{"compound": "barium nitride hydride (Ba2NH)", "space_group": "P-3m1, #164", "method": "r2SCAN meta-GGA", "calculated direct band gap [eV]": 1.824}
{"compound": "Ti3MoGe2", "space_group": "P2/m, #10", "method": "LAK", "DOS within ~0.4 eV of EF [states/eV per atom]": 0.658}
{"compound": "Sr4Zn2SbAsBi2", "space_group": "Cm, #8", "method": "PET-OMAD-S (machine-learned potential)", "atomic volume [A^3/atom]": 31}
{"compound": "La2HfZn3In6", "space_group": "C2/m", "method": "PET-MAD-S 1.6 (machine-learned potential)", "Hill shear modulus [GPa]": 26.84, "Young's modulus E in the Hill approximation [GPa]": 69.27, "maximum zone-centre phonon frequency ω_max of the modelled cell [1/cm]": 166.9, "formation energy referenced to the P4/mmm phases of HfZnIn2 and LaZnIn2 [meV/atom]": 15.21, "νH": 0.290, "polycrystalline P-wave velocity [km s⁻¹]": 3.379}
{"compound": "Ba3Sr", "space_group": "Cmmm, #65", "method": "r2SCAN meta-GGA", "atomic volume [A^3/atom]": 63}
{"compound": "Hf3ZrO8", "space_group": "P-4m2", "system": "-2.25% biaxial strain in the (100) plane", "method": "DFT (PBEsol)", "elastic strain energy [meV/atom]": 11.31, "half-trace of the in-plane stress tensor (compression negative) [GPa]": -7.656}
{"compound": "HfPdNi2Ge2", "space_group": "P4mm", "system": "+3% biaxial strain in the (001) plane, other dimensions held", "method": "HSE06 hybrid DFT", "calculated E_gap [eV]": 0.0}
{"compound": "KNa2BN2", "space_group": "I4/mmm, #139", "method": "SCAN", "remark": "doubtful: it includes the strain energy of another functional's geometry", "E_f [eV per atom]": -0.7}
{"compound": "AlB4N3P2", "space_group": "R3m", "system": "-3% biaxial strain in the (0001) plane", "method": "r2SCAN meta-GGA", "remark": "without LO-TO splitting", "top zone-centre optical mode [1/cm]": 1106}
{"compound": "post-perovskite magnesium metagermanate", "method": "DFT (PBEsol)", "remark": "without LO-TO splitting", "top zone-centre optical mode [1/cm]": 725, "experimental value": "MgGeO3 (R-3): highest zone-centre phonon = 719 cm⁻¹ (powder, 293 K, Raman spectroscopy)"}
{"compound": "Ti4Co2Al3Ga3", "space_group": "I4/mmm, #139", "method": "DFT (PBEsol)", "formation energy referenced to the P4/mmm phases of Ti2CoAl3 and Ti2CoGa3 [meV/atom]": -3.549, "νH": 0.255, "polycrystalline P-wave velocity [km s⁻¹]": 6.506, "isotropic aggregate VS [km s⁻¹]": 3.734, "Debye temperature ΘD from the average sound velocity [K]": 511.7}
{"compound": "SrCr2C2", "space_group": "I4/mmm", "method": "HSE06 hybrid DFT", "elastic stiffness constant C13 [GPa]": 30.15, "elastic stiffness constant C33 [GPa]": 141.1, "elastic stiffness constant C44 [GPa]": 15.51, "largest single-site spin moment (m_max) [μB]": 2.267, "νH": 0.265, "polycrystalline P-wave velocity [km s⁻¹]": 5.745}
{"compound": "AlBiO4", "space_group": "Cmmm, #65", "method": "DFT (PBEsol)", "K0 [GPa]": 182}
{"compound": "LaAlTe2", "space_group": "Pm", "system": "-1.2% uniaxial strain along [001]", "method": "DFT (PBEsol)", "elastic strain energy [meV/atom]": 1.261, "uniaxial stress (+ tensile, − compressive) [GPa]": -1.208}
{"compound": "strontium hexafluorogermanate (SrGeF6)", "space_group": "Fm-3m, #225", "method": "DFT (PBEsol)", "νH": 0.330}
{"compound": "ZrAuCu", "space_group": "I4mm, #107", "method": "DFT-LDA", "atomic volume [A^3/atom]": 16}
{"compound": "MgBiO3", "space_group": "R-3, #148", "method": "r2SCAN meta-GGA", "static εr": 22}
{"compound": "NbV2", "space_group": "Fd-3m, #227", "method": "DFT (PBEsol)", "νH": 0.431, "polycrystalline P-wave velocity [km s⁻¹]": 5.697, "isotropic aggregate VS [km s⁻¹]": 1.981, "Debye temperature ΘD from the average sound velocity [K]": 273.5}
{"compound": "SrCd5", "space_group": "P6/mmm, #191", "method": "PET-OMAD-S (machine-learned potential)", "remark": "without LO-TO splitting", "top zone-centre optical mode [1/cm]": 138}
{"compound": "monoclinic tungsten diphosphide", "system": "under uniaxial strain of -3% in the [100] direction", "method": "r2SCAN meta-GGA", "frequency of the lowest Γ-point optical mode (negative values denote imaginary frequencies) [1/cm]": 133.7}
{"compound": "Cd3BeS2Te2", "space_group": "P3m1, #156", "system": "under 6 GPa", "method": "DFT (PBEsol)", "remark": "doubtful: the gap is so narrow that the bands may be crossed or inverted", "calculated E_gap [eV]": 0.1}
{"compound": "A15 V3Al", "method": "DFT-LDA", "DOS within ~0.2 eV of EF [states/eV per atom]": 1.882, "largest single-site spin moment (m_max) [μB]": 0.000}
{"compound": "silver aluminum sulfide (AgAlS2)", "space_group": "P3m1, #156", "system": "+0.75% (11-20) biaxial strain", "method": "DFT (PBEsol)", "perpendicular strain ε⊥ along the (11-20) normal [%]": -0.585}
{"compound": "Ca2FeO3", "space_group": "P-3m1", "method": "PET-OMat-S (machine-learned potential)", "atomic volume [A^3/atom]": 13}